Computed values

hybrid DFT (HSE06) run on ScZn2Ga2 intermetallic [I4/mmm, No. 139], (100) surface, 7.8 Å film finished: calculated band-gap energy = 0.0 eV
hybrid DFT (HSE06) run on zirconium titanium molybdenum nitride (Zr2Ti4MoN7) [C2/m, No. 12] (remark: doubtful: it includes the strain energy of another functional's geometry) finished: formation energy = -1.6 eV atom⁻¹
r2SCAN+rVV10+SOC run on TiSn3S2Se6 [Cm], sheet, 1 layer (remark: doubtful: it includes the strain energy of another functional's geometry) finished: formation energy = -0.6 eV atom⁻¹
DFT (r2SCAN) run on Sr2SiGeS6 [Fm-3m] finished: ρ = 3.681 g/cc, mean nearest-neighbor separation = 2.519 angstrom, lattice parameter a = 9.454 angstrom, mean Si–neighbor distance (6 nearest neighbors) = 2.296 angstrom, mean Ge–neighbor distance (6 nearest neighbors) = 2.431 angstrom
rMS-RPBEl run on Mo3Ru intermetallic [Pm-3n, No. 223] finished: DOS near E_F (about ±0.4 eV) = 1.060 states/eV per atom
DFT (LDA) run on Ag2Al [Cm], (010) surface, 4.4 Å film finished: DOS near E_F (about ±0.2 eV) = 0.474 states/eV per atom
MEAM (force field) run on Co5Pd intermetallic [P-3m1, No. 164] finished: wavenumber of the lowest-lying optical phonon at the Brillouin zone centre (negative if imaginary) = 74.39 cm⁻¹
DFT (LDA) run on YRh2Sn [I4/mmm], (100) surface, 11.1 Å film finished: DOS near E_F (about ±0.2 eV) = 0.424 states/eV per atom
DFT (PBEsol) run on Mg4Pt2InAl intermetallic [P-6m2, No. 187] finished: C33 = 139.8 GPa, C44 = 39.18 GPa, polycrystalline Poisson's ratio ν (Hill average) = 0.309, longitudinal wave velocity of the polycrystalline aggregate = 4.564 km/s, polycrystalline transverse sound velocity = 2.399 km/s, elastic Debye temperature θ_D = 301.8 K
DFT (r2SCAN) run on ordered Cd0.2Hg0.8S [Cm, No. 8], (010) surface, 6.2 Å film finished: calculated E_g (direct) = 1.286 eV
DD-r2SCANH run on kawazulite (Bi2Te2Se) finished: calculated max. energy gap near E_F = 0.747 eV, calculated electronic gap between occupied and empty levels = 0.747 eV; vs measured: band gap 0.3 eV (kawazulite, rhombohedral tetradymite-type, single crystal, 295 K, infrared reflectance with Kramers-Kronig analysis)
rVV10 run on Ag2Cu3, (101) film, about 8 Å thick finished: DOS near E_F (about ±0.2 eV) = 0.344 states/eV per atom
DFT (r2SCAN) run on HfSi, (001) film, about 8 Å thick finished: E_vac − E_F = 4.1 eV
EAM (force field) run on Fe2Pd8Ag intermetallic [C2/m, No. 12] finished: volume per atom = 14 Å³/atom
DFT (PBEsol) run on Co3Cu3Ni2 [P2/m] finished: mean Ni–neighbor distance (12 nearest neighbors) = 2.478 angstrom, mean Cu–neighbor distance (12 nearest neighbors) = 2.480 angstrom
hybrid DFT (HSE06) run on lanthanum palladium arsenide (La2PdAs) [Cmcm, No. 63], (001) surface, 6.5 Å film finished: DOS near E_F (about ±0.2 eV) = 0.610 states/eV per atom